Q: What does HSE06 give for As1 B5 P2 Sb2 in P1?
A: The CBM effective mass is 0.28 m₀.

Q: What does LDA give for Bi1 Fe1 O4 in Cmmm?
A: The calculated E_gap is 0.0 eV.

Q: What does PBEsol give for Cu3 Ni1 O4 in Fmmm?
A: The DOS near EF (about ±0.4 eV) is 0.570 states/eV per atom, the spin polarization around the Fermi energy is 1.12 % and the maximum local spin moment is 0.287 μB.

Q: What does LDA give for a (010)-oriented Ga2 Mg1 Ru1 surface in P2_1/c (7.4 Å film)?
A: The DOS near EF (about ±0.2 eV) is 0.502 states/eV per atom.

Task: estimate the PBEsol result for a (110)-oriented Cu1 Hf1 S3 Tl1 surface in Cmcm (10.6 Å film).
Answer: electron affinity χ 4.0 eV

When Si3N4 (P31c) is measured, the optical gap is 5.6 eV (powder, diffuse reflectance edge).
Q: What does B3PW91 give for α-Si3N4?
A: The calculated largest eigenvalue gap in the neighborhood of the Fermi level is 6.529 eV and the calculated energy gap between occupied and unoccupied states is 6.529 eV.

Q: What does r²SCAN give for HfV2O7 in Pa-3?
A: The ΔHf is -2.9 eV atom⁻¹.

Q: What does OFR2 give for La1 Ni3 Si2 in P6_3/mmc (remark: doubtful: it includes the strain energy of another functional's geometry)?
A: The ΔHf is -0.7 eV atom⁻¹.

Task: estimate the r²SCAN result for a (10-10)-oriented Mg1 Pd3 Sc2 surface in P-3m1 (7.9 Å film).
Answer: specific surface energy 1.4 J/m^2

Task: estimate the HSE06 result for hafnium incorporated on the molybdenum sublattice (Hf_Mo) in C4 Mo1 Nb2 Ti1 in I-4m2 (1 in 4).
Answer: DOS near EF (about ±0.4 eV) 0.306 states/eV per atom

Task: estimate the r²SCAN result for a (10-10)-oriented N2 Ta1 Y1 surface in R-3m (5.6 Å film).
Answer: DOS near EF (about ±0.2 eV) 0.411 states/eV per atom

Q: What does HSE06 give for a (100)-oriented Bi1 Ge1 Pd1 surface in C2/m (4.4 Å film) (remark: doubtful: it includes the strain energy of another functional's geometry)?
A: The specific surface energy is 0.4 J/m^2.